{"compound": "NbO", "space_group": "Pm-3m, No. 221", "system": "under 6 GPa pressure", "method": "DFT (PBEsol)", "volume [Å³ per atom]": 12, "experiment": "NbO (Pm-3m) at ambient pressure: volume = 12.44 Å³/atom (diffraction)"}
{"compound": "gamma-VH2", "space_group": "Fm-3m", "system": "-1% biaxial strain in the (001) plane", "method": "PET-OMat-S (machine-learned potential)", "volume [Å³ per atom]": 6, "experiment": "unstrained VH2 (Fm-3m): volume = 6.49 Å³/atom (diffraction)"}
{"compound": "LuSe2Tl", "space_group": "R-3m, No. 166", "method": "AM05", "volume [Å³ per atom]": 28}
{"compound": "Fe3Nb4RuSb4", "space_group": "P-43m, No. 215", "method": "DFT (PBEsol)", "volume [Å³ per atom]": 18}
{"compound": "Ge4SiSn", "space_group": "I-4m2, No. 119", "method": "r2SCAN meta-GGA", "volume [Å³ per atom]": 24}
{"compound": "Al2As3Ga", "space_group": "P3m1, No. 156", "method": "r2SCAN meta-GGA", "volume [Å³ per atom]": 23}
{"compound": "AlB2-type B2Ti", "system": "under 4.5 GPa pressure", "method": "DFT (PBEsol)", "volume [Å³ per atom]": 8, "experiment": "B2Ti (P6/mmm) at ambient pressure: volume = 8.55 Å³/atom (diffraction)"}
{"compound": "AlB2-type B2Hf", "method": "r2SCAN meta-GGA", "volume [Å³ per atom]": 10, "experiment": "volume = 9.90 Å³/atom (diffraction)"}
{"compound": "HgSeTeZn", "space_group": "R3m, No. 160", "method": "Stillinger-Weber (force field)", "volume [Å³ per atom]": 28}
{"compound": "fcc Cu", "method": "DFT (PBE)", "volume [Å³ per atom]": 12, "experiment": "volume = 11.83 Å³/atom (diffraction)"}
{"compound": "AuPt", "space_group": "P4/mmm, No. 123", "method": "EAM (force field)", "volume [Å³ per atom]": 17}
{"compound": "OsRuSi2", "space_group": "P4/mmm, No. 123", "method": "DFT (PBEsol)", "volume [Å³ per atom]": 13}